crystal & space group & theory & volume per atom [Å3/atom] & expt. \\
\hline
Bi2MgTiO6 & P21/c, monoclinic & r²SCAN & 12.1 & - \\
ThTe3 & P21/m, monoclinic & r2SCAN+rVV10 & 35.7 & - \\
NaRa3SbO6 & Cmcm, orthorhombic & r²SCAN & 18.5 & - \\
chalcopyrite ZnSnAs2 & I-42d & HSE06+D3 & 24.4 & volume = 25.04 Å³/atom (diffraction) \\